HISS gives HfSeTe [P3̄m1, #164] a calculated energy band gap of 0.00 eV.
DFT-r2SCAN gives ScTe [P63/mmc] (at 4.5 GPa) a calculated energy band gap of 0.00 eV.
HISS predicts that Zr₂VC₃ [P4/mmm, #123] (in the Ta₂VC₃ lattice) has a calculated energy band gap of 0.00 eV.
PBEsol+DMFT predicts that PtPd₂Mg [P4/mmm, #123] has a calculated energy band gap of 0.00 eV.
DD-PBE0 predicts that CsGaS₂ [C2, #5] (in the CsGaSe₂ lattice) has a calculated energy band gap of 5.14 eV.
Measurements on CuI (F-43m) find a band gap of 2.95 eV (sphalerite, 298 K, direct). DFT-HSE06 predicts that gamma-cuprous iodide [F4̄3m, #216] has a calculated energy band gap of 2.67 eV.
OFR2 predicts that Y₂Au₂S₃O [Pm, #6] has a calculated energy band gap of 1.78 eV.
Experimentally, unstrained ZnS (8H, P63mc) has a band gap of 3.83 eV. DFT (LDA) gives 8H-zinc(II) sulfide [P6₃mc, #186] ((101̄0)-plane biaxial strain: -1.2%) a calculated energy band gap of 1.88 eV.
DFT-r2SCAN gives Nb2Al3 [P4/m] a calculated energy band gap of 0.00 eV.
DFT-HSE06 predicts that ZrMn₂O₆ [P3̄1m, #162] (at 10 gigapascals) (remark: not the ground state) has a calculated energy band gap of 3.69 eV.
HISS+SOC gives MgHg2ZnSe4 [R3m] a calculated energy band gap of 1.18 eV.
As measured, PbHfO3 (perovskite, Pbam) has a band gap of 3.4 eV (optical measurement). DFT-r2SCAN gives lead hafnium oxide [Cm, #8] a calculated energy band gap of 3.08 eV.
optPBE-vdW predicts that Al₂Tl₂SSe₃ [P3m1, #156] (remark: doubtful: the gap is so narrow that the bands may be crossed or inverted) has a calculated energy band gap of 0.06 eV.
As measured, Ta2O5 (Amm2) at ambient pressure has a band gap of 4.0 eV (powder, diffuse reflectance). GLLB-SC gives tantalum(V) oxide [Cmmm, #65] (at 9 gigapascals) a calculated energy band gap of 4.61 eV.
DFT-HSE06 predicts that Y₂ScInN₄ [Pmmm, #47] (at 2.5 gigapascals) has a calculated energy band gap of 1.76 eV.
DFT-HSE06 gives BaSeBr [Immm, #71] (uniaxially strained by -4.5% along [010], zero transverse strain) a calculated energy band gap of 2.37 eV.
Experiment gives ZnSe (F-43m) a band gap of 2.67 eV (zincblende). DFT-HSE06 gives zinc monoselenide a calculated energy band gap of 2.43 eV.
Experimentally, CdZn4S5 (alloy, F-43m) has a band gap of 3.25 eV (film, 190 nm, optical absorption). RS-DDH predicts that CdZn₄S₅ [R3m, #160] (shear strain of +3.6% between the [0001] and [112̄0] directions) has a calculated energy band gap of 2.92 eV.
evGW@r2SCAN gives Cu₂ZnSiSe₂Te₂ [Fmm2, #42] a calculated energy band gap of 0.79 eV.
DFT-PBEsol predicts that Ta₄CoCuAl₄ [Amm2, #38] has a calculated energy band gap of 0.00 eV.
DFT-PBEsol gives VFe [C2/c, #15] a calculated energy band gap of 0.00 eV.
r2SCANh predicts that K2GeBr4 [C2/m] has a calculated energy band gap of 3.19 eV.
rev-vdW-DF2 gives La₂Ir₂Ag [Immm, #71] a calculated energy band gap of 0.00 eV.
In experiments on TiTe2 (P-3m1), the band gap is 0 eV (metallic, no gap). r2SCAN+D3(BJ) predicts that titanium(IV) telluride [Cm, #8] has a calculated energy band gap of 0.00 eV.
HLE17 gives AgF₂H [P6₃/mmc, #194] (shear strain of +1.5% between the [11̄00] and [0001] directions) a calculated energy band gap of 3.94 eV.
TPSS predicts that AgB [I4/mmm, #139] has a calculated energy band gap of 0.00 eV.
DFT-PBEsol predicts that KNa4Cl5 [R-3m] has a calculated energy band gap of 4.95 eV.
DFT (LDA) gives lead disulfide [Pnnm, #58] a calculated energy band gap of 0.31 eV.
DFT-HSE06 gives RbTlBa2Br6 [R3] (on the lattice of KTlBa2Br6) a calculated energy band gap of 5.24 eV.
AM05 predicts that BaAu₃Si [Pm3̄m, #221] has a calculated energy band gap of 0.00 eV.
DFT-PBEsol predicts that InAlSTe [Pm] (-0.5% biaxial strain in the (001) plane) has a calculated energy band gap of 0.61 eV.
r2SCANh predicts that Ba4SeTe3 [Pmmm] (-0.8% biaxial strain in the (001) plane) has a calculated energy band gap of 2.45 eV.